Simulation summary

Compound  Space group  Case  Theory  Remark  Volume [Å³/atom]  measured
chalcopyrite copper aluminum ditelluride  -  -3% biaxial strain in the (100) plane  MACE-MPA-0+D3(BJ) (machine-learned potential)  -  26  -
RbSnSb  R3m  -  PET-OMat-S+D3(BJ) (machine-learned potential)  -  38  -
ordered MgZnSn0.5Ge0.5O4  C2/m  -  MACE-MPA-0+D3(BJ) (machine-learned potential)  -  11  -
LaInTe2  R3m  -  mBEEF  -  39  -
titanium(III) sulfide  Immm  -  SevenNet-l3i5 (machine-learned potential)  -  18  -
copper niobate  P-1  -  optPBE-vdW  not the ground state  13  CuNb2O6 (Pbcn): volume 11.26 Å³/atom (diffraction)
KAgZn3O4  Cm  +2.4% biaxial strain in the (010) plane  r²SCAN  -  14  -
AgCuFe2O4  P-6m2  -  PET-OMat-S (machine-learned potential)  -  11  -
MgTiF6  C2/m  -  r²SCAN  -  14  -
Ta7Pt  I4/mmm  -0.5% uniaxial strain along [100]  PET-MAD-S 1.6 (machine-learned potential)  -  18  -
Ba2WO5  Pnma  +2% uniaxial strain along [001]  r²SCAN  -  15  -
CaTiIr2Ge  I-4m2  -  HISS  -  18  -
SrCu2In2  I4/mmm  -  r2SCAN+rVV10  -  22  -
aluminum arsenide  P42/mnm  -3.6% uniaxial strain along [110]  optPBE-vdW  -  24  unstrained AlAs (F-43m): volume 22.67 Å³/atom (diffraction)
cobalt disilicide  I4/mcm  -  HSE06  -  12  CoSi2 (Fm-3m): volume 12.87 Å³/atom (diffraction)
BaHgBiH  P4/nmm  -  LDA  -  24  -
AgPbBr2Cl  Pm  -  r²SCAN  -  36  -
Pt3Pd3Ag3In2Ga  Cmm2  -  HSE06  -  16  -
magnesium hafnate  R3c  -  HISS  -  11  -
WCo2Ga  P4/mmm  -  r²SCAN  -  12  -
Pd2CuSn  P4/mmm  -  HSE06  -  15  -
Ti4MoCu3  P4/mmm  -  HSE06  doubtful  15  -
YGa2AlN4  Pmm2  -  r²SCAN  -  13  -
ScPtPd2  P4/mmm  -  mBEEF  -  15  -